Simulation summary

compound	symmetry	theory	result	measured
YRuIr	Imma	r2SCAN meta-GGA	bulk modulus 194 GPa	-
ErNi2Si2	I4/mmm	r2SCAN meta-GGA	mean Bader basin volume (Er) 14.7 Å³; mean Bader basin volume (Ni) 13.7 Å³; mean Bader basin volume (Si) 15.2 Å³	-
Y2RhPt3Al4	P-4m2	r2SCAN meta-GGA	reflectance (450 nm) 50 %; reflectance (550 nm) 53 %; reflectance (633 nm) 60 %; reflectance (650 nm) 60 %	-
Ag4ZnGa7	P-3m1	r2SCAN meta-GGA	states at the Fermi level 0.29 per eV per atom	-
Sr4PdBi8	Pmm2	r²SCAN+rVV10	plasma frequency 3.48 eV; rms Fermi velocity 6.67 ×10⁵ m/s; resistivity times mean free path 31.3 ×10⁻¹⁶ Ω m²; lowest plasma frequency 1.33 eV; highest plasma frequency 4.28 eV; resistivity times mean free path along best axis 23.0 ×10⁻¹⁶ Ω m²	-
Cs3La2DyTe6	C2/m	r²SCAN+rVV10	mean Bader charge (Cs) 0.76 e; mean Bader charge (La) 1.76 e; mean Bader charge (Dy) 1.81 e; mean Bader charge (Te) -1.27 e	-
NiSi4P4	P1	r2SCAN meta-GGA	volume 16.9 Å³ per atom	-
MnUF6·3H2O	C2/c	r²SCAN+U	volume 10.2 Å³ per atom	volume 10.23 Å³/atom (294 K, diffraction)
Ca4Sb2O	P21/m	r²SCAN+rVV10	nearest neighbours (Ca–O) 2.14 Å; nearest neighbours (Ca–Sb) 3.06 Å	-
Sc5MgPd6	Immm	r2SCAN meta-GGA	permittivity at 633 nm (ε1) -4.6; permittivity at 633 nm (ε2) 5.0	-
PbMn3(BO3)4	R32	r²SCAN+U	states at the Fermi level per eV per atom of its element (Pb 6s) 0.012; states at the Fermi level per eV per atom of its element (Pb 6p) 0.014; states at the Fermi level per eV per atom of its element (Mn 3d) 0.50; states at the Fermi level per eV per atom of its element (B 2p) 0.013; states at the Fermi level per eV per atom of its element (O 2p) 0.11	-
Ti4MnN2	Cmcm	r2SCAN meta-GGA	plasma frequency 2.10 eV; rms Fermi velocity 2.43 ×10⁵ m/s; resistivity times mean free path 29.8 ×10⁻¹⁶ Ω m²; lowest plasma frequency 0.87 eV; highest plasma frequency 3.05 eV; resistivity times mean free path along best axis 14.8 ×10⁻¹⁶ Ω m²	-